Simulation summary

- KB3H3 (space group Fm-3m): PET-OMat-S (machine-learned potential) volume per atom 12.8 A^3/atom; vs observed: volume 12.33 Å³/atom (diffraction)
- β-molybdenum diboride: MACE-MPA-0 (machine-learned potential) volume per atom 9.3 A^3/atom; vs observed: MoB2 (P6/mmm): volume 8.36 Å³/atom (diffraction)
- H4Pb2CuO4Br2 (space group No. 99): PBE+U volume per atom 16.3 A^3/atom
- Ga2Al2SiO8 (space group No. 8): PBE volume per atom 10.4 A^3/atom
- HfSe2 (hafnium diselenide) (space group No. 194): PBE+D3(BJ) volume per atom 24.2 A^3/atom
- Sc3GaO6 (space group No. 146): PBE volume per atom 11.5 A^3/atom
- HfTi3O8 (space group No. 1): GFN1-xTB (tight binding) volume per atom 11.0 A^3/atom
- SnGeSb4Te8 (space group P2/m): rev-vdW-DF2 volume per atom 32.1 A^3/atom
- KNa2Cl3 (space group No. 71): r²SCAN+D3(BJ) volume per atom 24.5 A^3/atom
- Ge2Sn (space group No. 164): PBE volume per atom 28.1 A^3/atom
- HfTiO4 (hafnium titanate) (space group No. 11): PBE volume per atom 11.8 A^3/atom
- MgCdCl4 (space group No. 12): MACE-MPA-0+D3(BJ) (machine-learned potential) volume per atom 23.2 A^3/atom